| Formula | Space group | Case | Theory | Remark | Result | experiment |
|---|---|---|---|---|---|---|
| TiCoNi2Ge2 | P4mm | - | PET-OMat-S (machine-learned potential) | - | GH 39.30 GPa; E_VRH 107.9 GPa; c11 173.1 GPa; c12 124.9 GPa; c13 111.0 GPa; c33 240.1 GPa | - |
| YLuIn2Al4 | P4/mmm | - | DFT-PBEsol | - | ΔHf -0.40 eV per atom | - |
| Cu2Ni3Sn2 | C2/m | biaxial ε∥ = +0.75%, (001) plane | DFT-r2SCAN | - | cell volume per atom 15.8 A^3/atom | - |
| Ca5PdAu4 | P4/mmm | - | DFT-r2SCAN | - | calculated band gap Eg 0.00 eV | - |
| SrSc2S3O | Cmc21 | biaxial ε∥ = +0.75%, (001) plane | DD-RSH-CAM | - | calculated lowest direct bandgap 2.611 eV | - |
| In2Al4Sb3As3 | P3m1 | cell parameters taken from Ga2Al4Sb3As3 | HSEsol | - | calculated band gap Eg 0.38 eV | - |
| Hf4Ni4BiSb3 | P21/m | - | rVV10 | - | ΔHf -0.38 eV per atom | - |
| Na2LiCoH6 | Fm-3m | - | MN12-SX | - | calculated lowest direct bandgap 5.353 eV | - |
| Ni2B3 | P63/mmc | - | DFT-PBEsol | - | K0 250 GPa | - |
| VCuCd2 | P4/mmm | - | PBEsol+DMFT | not the ground state | largest screened d-shell local moment in the paramagnetic phase 3.512 μ_B; maximum equal-time d-shell moment 3.719 μ_B | - |
| Sc4SbS2 | Cmcm | - | DFT-r2SCAN | - | lattice parameter a 3.812 Å; lattice parameter b 12.13 Å; c-axis length 12.37 Å; crystal density 4.249 g/cc; avg. NN distance rNN 2.564 Å; smallest first-neighbour distance of antimony 2.882 Å | - |
| Te2Se | P63mc | -1.5% [0001] uniaxial strain | HSE06+D3 | - | lattice parameter a 4.047 Å; c-axis length 12.61 Å; crystal density 6.204 g/cc; avg. NN distance rNN 2.873 Å; smallest first-neighbour distance of selenium 2.821 Å; d_max from Se to its first coordination shell 2.821 Å | - |
| silicon disulfide (SiS2) | Pa-3 | - | r2SCAN+D3(BJ) | - | cell volume per atom 15.4 A^3/atom | SiS2 (I-42d): volume 21.34 Å³/atom (diffraction) |
| Y3Pt3Sn | Cmcm | - | DFT-PBEsol | - | elastic Debye temperature θD 183.0 K | - |
| VTe2 | P63mc | - | MS-PBEl | - | D(E) averaged from about 0.2 eV below to about 0.2 eV above EF 0.589 states/eV per atom; spin polarisation near the Fermi level 70.16 %; highest spin moment of any atom 1.562 μ_B | - |
| MgSc2ZrO6 | R3 | - | MS0 | doubtful | direction-averaged hole mass mh (harmonic mean) 3.066 mₑ | - |